Simulation summary

When AlGaNAs [P3m1] is calculated with vdW-DF-cx, the density of states within about 0.2 eV of the Fermi energy is 0.136 states/eV per atom.
We ran PBE on Ta$_2$ZrC$_3$ [P-3m1] and found that its density of states within about 0.2 eV of the Fermi energy is 0.284 states/eV per atom.
When In$_3$Pd$_2$ [P-3m1] is calculated with PBEsol, the density of states within about 0.2 eV of the Fermi energy is 0.310 states/eV per atom.
We ran LAK on VWTiC$_2$ [R3m] (+3.6% (0001) biaxial strain, out-of-plane dimension fixed) and found that its density of states within about 0.2 eV of the Fermi energy is 0.385 states/eV per atom.
When AuInClBr [Amm2] (on the lattice of AgInClBr) is calculated with rev-vdW-DF2 (remark: doubtful), the density of states within about 0.2 eV of the Fermi energy is 0.222 states/eV per atom.
When bcc In is calculated with r²SCAN, the density of states within about 0.2 eV of the Fermi energy is 0.443 states/eV per atom, the average band velocity magnitude at E$_F$ is 15.95 10⁵ m/s, the single-crystal elastic constant C11 is 36.92 GPa, the single-crystal elastic constant C12 is 42.83 GPa and the single-crystal elastic constant C44 is 7.29 GPa.
When PtWS$_2$Se$_2$ [C2/m] is calculated with LDA, the density of states within about 0.2 eV of the Fermi energy is 0.451 states/eV per atom.
When ReSSe [R3m] (lattice fixed to that of WSSe) is calculated with r²SCAN+rVV10, the density of states within about 0.2 eV of the Fermi energy is 0.978 states/eV per atom and the average band velocity magnitude at E$_F$ is 2.367 10⁵ m/s.
When Ni$_5$Sc [P6/mmm] is calculated with PBE, the density of states within about 0.2 eV of the Fermi energy is 0.983 states/eV per atom, the spin polarization near E$_F$ is -29.75 % and the maximum site-projected spin moment is 0.398 μ_B.
When NbSTe [P-6m2] (lattice fixed to that of ReSTe) is calculated with r²SCAN+D3(BJ), the density of states within about 0.2 eV of the Fermi energy is 1.130 states/eV per atom.
When NiPtCoFe [Pmmm] is calculated with TPSS, the density of states within about 0.2 eV of the Fermi energy is 0.565 states/eV per atom, the spin polarization near E$_F$ is -41.16 % and the maximum site-projected spin moment is 3.024 μ_B.
When Co$_3$Mn [Pm-3m] is calculated with LDA, the density of states within about 0.2 eV of the Fermi energy is 1.397 states/eV per atom, the average band velocity magnitude at E$_F$ is 2.779 10⁵ m/s, the spin polarization near E$_F$ is 37.20 % and the maximum site-projected spin moment is 1.756 μ_B. Experiment gives Co0.75Mn0.25 (alloy, Fm-3m) an ordered moment of 0.6 μB (for Co, average moment).
When NiSi [Fm-3m] is calculated with PBE, the density of states within about 0.2 eV of the Fermi energy is 0.589 states/eV per atom, the average band velocity magnitude at E$_F$ is 7.990 10⁵ m/s and the energy difference ΔE with respect to the P213 phase is 421.4 meV/atom.
We ran rev-vdW-DF2 on Mn [Fm-3m] and found that its density of states within about 0.2 eV of the Fermi energy is 1.491 states/eV per atom, its average band velocity magnitude at E$_F$ is 4.117 10⁵ m/s, its shear modulus (VRH average) is 126.2 GPa, its modulus of elasticity (Hill average) is 330.1 GPa, its single-crystal elastic constant C11 is 391.6 GPa and its single-crystal elastic constant C12 is 234.3 GPa. As measured, Mn (α, complex cubic, I-43m) has a shear modulus of 77.6 GPa and a Young's modulus of 200 GPa.
When NiPtNb [Imm2] (lattice fixed to that of VPtNi) is calculated with r²SCAN, the density of states within about 0.2 eV of the Fermi energy is 0.571 states/eV per atom and the average band velocity magnitude at E$_F$ is 5.403 10⁵ m/s.
We ran PBEsol on Mg$_2$Co$_3$Fe$_3$C$_2$ [P4mm] (uniaxial strain ε = +0.5% along [110]) and found that its density of states within about 0.2 eV of the Fermi energy is 0.725 states/eV per atom, its spin polarization near E$_F$ is -68.55 %, its maximum site-projected spin moment is 1.426 μ_B, its strain energy per atom is 0.241 meV/atom and its uniaxial stress (tension positive) is 1.362 GPa.
When fluorite-type CoSi$_2$ [Fm-3m] (P = 15 GPa) is calculated with r²SCAN, the density of states within about 0.2 eV of the Fermi energy is 0.299 states/eV per atom, the average band velocity magnitude at E$_F$ is 8.240 10⁵ m/s and the melting point is 2084 K. In the lab, CoSi2 (CaF2 type, Fm-3m) at ambient pressure shows a melting point of 1327 °C.
We ran rSCAN on AlSb [P63/mmc] and found that its density of states within about 0.2 eV of the Fermi energy is 0.314 states/eV per atom and its average band velocity magnitude at E$_F$ is 8.492 10⁵ m/s.
When MoReS4 [Pm] (+1% uniaxial strain along [100]) is calculated with r²SCAN, the density of states within about 0.2 eV of the Fermi energy is 0.502 states/eV per atom.
When CoN$_2$ [P-3m1] (lattice fixed to that of CoO$_2$) is calculated with rev-vdW-DF2, the density of states within about 0.2 eV of the Fermi energy is 1.120 states/eV per atom and the average band velocity magnitude at E$_F$ is 2.805 10⁵ m/s.
We ran PBEsol on In$_2$O$_2$Te [I4/mmm] (lattice fixed to that of Bi$_2$O$_2$Te) and found that its density of states within about 0.2 eV of the Fermi energy is 0.411 states/eV per atom.
We ran LDA on MoNiP$_2$ [P6$_3$/mmc] (uniaxial strain ε = -1.2% along [0001]) and found that its density of states within about 0.2 eV of the Fermi energy is 0.281 states/eV per atom, its strain energy per atom is 1.757 meV/atom and its uniaxial stress (tension positive) is -3.839 GPa.
We ran PBEsol on Bi$_2$MnCa [P4/nmm] (+3.6% (100) biaxial strain) and found that its density of states within about 0.2 eV of the Fermi energy is 0.349 states/eV per atom, its maximum site-projected spin moment is 3.697 μ_B and its mean in-plane stress (negative in compression) is 2.042 GPa. Measurements on unstrained Bi2MnCa (P4/nmm) find an ordered moment of 3.73 μB (for Mn, 10 K, neutron powder diffraction).
We ran PBEsol on Co$_7$Ru [Cmm2] and found that its density of states within about 0.2 eV of the Fermi energy is 1.245 states/eV per atom, its spin polarization near E$_F$ is -12.89 % and its maximum site-projected spin moment is 1.676 μ_B.
When NbAl$_2$SrO$_6$ [I-42m] is calculated with LAK, the density of states within about 0.2 eV of the Fermi energy is 0.356 states/eV per atom.
When Ta$_2$SiS$_2$ [R-3m] (-1.5% (0001) biaxial strain) is calculated with PBE, the density of states within about 0.2 eV of the Fermi energy is 0.409 states/eV per atom.
We ran vdW-DF-cx on Ru (P = 6 GPa) and found that its density of states within about 0.2 eV of the Fermi energy is 0.774 states/eV per atom and its average band velocity magnitude at E$_F$ is 6.775 10⁵ m/s.
We ran PBE on V$_2$O$_3$ [R-3m] (+1.6% (0001) biaxial strain) and found that its density of states within about 0.2 eV of the Fermi energy is 0.417 states/eV per atom.
When BaYCu2O5 [P4/mmm, No. 123] is calculated with PBEsol, the density of states within about 0.2 eV of the Fermi energy is 0.450 states/eV per atom.
We ran PBE on CoFeB [Ima2] and found that its density of states within about 0.2 eV of the Fermi energy is 0.709 states/eV per atom, its spin polarization near E$_F$ is -22.27 % and its maximum site-projected spin moment is 1.957 μ_B.
We ran PBEsol on CuNiMn$_2$ [R3m] (under +1.2% shear between [0001] and [11-20]) and found that its density of states within about 0.2 eV of the Fermi energy is 1.231 states/eV per atom, its average band velocity magnitude at E$_F$ is 2.431 10⁵ m/s, its strain energy per atom is 0.393 meV/atom and its shearing stress (τ) is 0.992 GPa.
When bcc Fe [Im-3m] is calculated with PBEsol, the density of states within about 0.2 eV of the Fermi energy is 0.948 states/eV per atom, the average band velocity magnitude at E$_F$ is 4.142 10⁵ m/s, the spin polarization near E$_F$ is 45.18 % and the maximum site-projected spin moment is 2.101 μ_B. As measured, it has an ordered moment of 2.175 μB (α, for Fe, 300 K, spin moment).